We ran DFT-PBEsol on ScIn₂AlO₆ (scandium indium aluminum oxide) (R3) and found that its calculated minimum direct energy gap is 2.369 eV. When GeZn₂O₃ (P6₃mc) is calculated with PBE0@PBE, the calculated minimum direct energy gap is 2.973 eV. We ran DFT-r2SCAN on Ge2SeTe (Cm) (-0.75% uniaxial strain along [010]) and found that its calculated minimum direct energy gap is 0.769 eV. When LaTiNO₂ (Pmma) is calculated with DFT (LDA), the calculated minimum direct energy gap is 0.658 eV. When WMoO6 (P21/m) (+0.75% biaxial strain in the (001) plane) is calculated with DFT (LDA), the calculated minimum direct energy gap is 1.972 eV. We ran GW (G0W0@PBE) on rutile GeO₂ (P4₂/mnm) (at 15 gigapascals) and found that its calculated minimum direct energy gap is 4.213 eV. In the lab, GeO2 (rutile, P42/mnm) at ambient pressure shows a band gap of 4.68 eV. We ran HSE06@PBE on a two-dimensional structure of SnSSe (in-plane strain: +1.5%, biaxial) and found that its calculated minimum direct energy gap is 2.071 eV. When SiO2 (I4/mmm) is calculated with HSE06@PBE, the calculated minimum direct energy gap is 7.059 eV. Measurements on SiO2 (P42/mnm) find an optical gap of 8.75 eV (single crystal, 290 K, optical absorption threshold). We ran DFT-r2SCAN on Na₃PaF₈ (sodium protactinium fluoride) (I4/mmm) ([001] axis strained uniaxially by +1.2%) and found that its calculated minimum direct energy gap is 4.933 eV. We ran DFT-PBEsol on Ca₃WO₆ (calcium tungsten oxide) (R3̄) and found that its calculated minimum direct energy gap is 3.383 eV. We ran DFT-PBE on Sr₃Zr₂SnO₉ (strontium zirconium tin oxide) (P4/mmm) (cell parameters taken from Sr₃Ti₂SnO₉) and found that its calculated minimum direct energy gap is 3.789 eV. When Ga2AlSb3 (I-4m2) (-1% biaxial strain in the (001) plane) is calculated with DFT-PBEsol, the calculated minimum direct energy gap is 0.415 eV. We ran DFT (LDA) on Li3As (P63/mmc) (on the lattice of Li3Sb) and found that its calculated minimum direct energy gap is 1.189 eV. We ran DFT-PBEsol on Ba₃ZrPb₂O₉ (barium zirconium lead oxide) (P3̄m1) and found that its calculated minimum direct energy gap is 1.126 eV. When GeSi₂ (P3̄m1) (under biaxial strain of +2% in the (0001) plane, other dimensions fixed) is calculated with DFT-PBEsol, the calculated minimum direct energy gap is 0.825 eV. When zinc-blende SiGe (F-43m) is calculated with DFT-HSE06, the calculated minimum direct energy gap is 2.840 eV. When Mg₂TiHfO₆ (magnesium titanium hafnium oxide) (R3) is calculated with GW (G0W0@PBEsol), the calculated minimum direct energy gap is 6.133 eV. We ran DFT-HSE06 on Ge₅Si (P3m1) and found that its calculated minimum direct energy gap is 1.058 eV. We ran rev-vdW-DF2 on ordered Sn₀.₂₅Ge₀.₇₅O (Pm) and found that its calculated minimum direct energy gap is 1.667 eV. We ran HSE06@PBE on Hf₂SnGeO₈ (Immm) ([100] axis strained uniaxially by +2.4%) and found that its calculated minimum direct energy gap is 3.697 eV. We ran r²SCAN0 on Cs2Tl2Br3Cl3 (Fmm2) (+1.6% uniaxial strain along [010], other dimensions held) and found that its calculated minimum direct energy gap is 2.934 eV. When ordered Ga₀.₇₅Al₀.₂₅As (P3m1) ((0001)-plane biaxial strain: +1.5%) is calculated with PBE0@PBE, the calculated minimum direct energy gap is 1.860 eV. Experiment gives Ga0.75Al0.25As (alloy, F-43m) a band gap of 1.81 eV (film, 300 K, direct, reflectivity). When ordered Al₀.₇₅Ga₀.₂₅P (P4̄3m) ((111)-plane biaxial strain: +0.8%) is calculated with GW (G0W0@PBEsol), the calculated minimum direct energy gap is 2.152 eV. We ran HSE06@PBE on β-NaS (P6₃/mmc) and found that its calculated minimum direct energy gap is 2.259 eV.